Simulation summary

When CaBe₂AsP (C2/m, #12) is calculated with DFT (PBE), the formation energy from the elements is -0.68 eV per atom.
We ran SevenNet-0 (machine-learned potential) on substitutional phosphorus on the carbon site (site 2 of 5) in TiSi₄C₅ (R3m, #160) (1 in every 20 substituted) and found that its substitutional energy is 1.34 eV.
When the (11-20) surface of Mg3ZnO4 (R-3m) (4.5 Å film) is calculated with DFT (PBE), the ionization potential (IP) is 4.34 eV.
We ran rev-vdW-DF2 on a sheet of Fe2VSe4 (C2/m) (1 layer) and found that its mean distance to the closest neighbouring atom is 2.457 Å, its distance between the outermost atomic planes is 3.309 Å, its unit-cell parameter a is 3.300 Å and its b-axis lattice constant is 12.58 Å.
When ordered CdIn₁.₅Ga₀.₅S₄ (C2, #5) is calculated with PET-MAD-S 1.6 (machine-learned potential), the formation energy from the elements is -0.79 eV per atom.
We ran DFT (LDA) on the (0001) surface of Ir3Pt (P63/mmc) (6.7 Å film) and found that its electronic density of states near the Fermi level (within about 0.2 eV) is 1.582 states/eV per atom.
We ran PBE+D3 on 4H-silicon carbide and found that its calculated direct band gap is 3.362 eV. In the lab, SiC (3C, F-43m) shows a smallest direct gap of 6.0 eV (298 K).
When SiGeN₂O (P2₁, #4) is calculated with MACE-MPA-0 (machine-learned potential), the alloy formation enthalpy from the Cmc21 parent compounds Si₂N₂O and Ge₂N₂O is 0.818 meV/atom.
We ran HSE06@PBE on CsPbCl₂F (Cmmm, #65) and found that its calculated bandgap is 3.28 eV.
We ran DFT (PBE) on InSbSeTe₂ (Pm, #6) and found that its atomic volume is 31.8 Å^3/atom.
When sodium yttrium sulfide (NaYS₂) (R3̄m, #166) is calculated with DFT (PBE), the unit-cell parameter a is 3.982 Å and the lattice constant c is 20.03 Å. In experiments on it, a = 3.96, c = 19.867 Å (302 K, diffraction).
When substitutional tungsten on the titanium site in titanium chromium nitride (Ti₂CrN₃) (P3̄m1, #164) (doped with 25% tungsten) is calculated with DFT (PBE), the electronic density of states near the Fermi level (within about 0.4 eV) is 0.463 states/eV per atom, the spin polarization near the Fermi level is -3.77 %, the cell spin magnetic moment is 4.394 μ_B and the largest atomic spin magnetic moment is 2.386 μ_B.
We ran r2SCAN+rVV10 on the (0001) surface plane of trinickel disulfide (Ni₃S₂) (R32, #155) (9.3 Å thick) (remark: doubtful: it includes the strain energy of another functional's geometry) and found that its surface energy is 1.69 J/m^2.
We ran DFT (PBE) on ordered Hf₀.₅Ti₀.₅N (P4/nmm, #129) and found that its electronic density of states near the Fermi level (within about 0.2 eV) is 0.404 states/eV per atom, its shear modulus (VRH average) is 163.3 GPa, its isotropic Young's modulus in the Voigt–Reuss–Hill (VRH) scheme is 404.4 GPa, its elastic stiffness c11 is 479.6 GPa, its elastic stiffness c12 is 205.5 GPa and its elastic stiffness c13 is 110.0 GPa.
We ran PBEsol+D3(BJ) on a slab cut parallel to the (001) plane of intermetallic CaAg (approximately 14 Å thick, with Ga on the outermost Ag sites) and found that its WF is 3.23 eV.
When ordered In₀.₈Ga₀.₂P₀.₄Sb₀.₆ (Cm, #8) is calculated with PBE+D3, the formation energy from the elements is -0.19 eV per atom.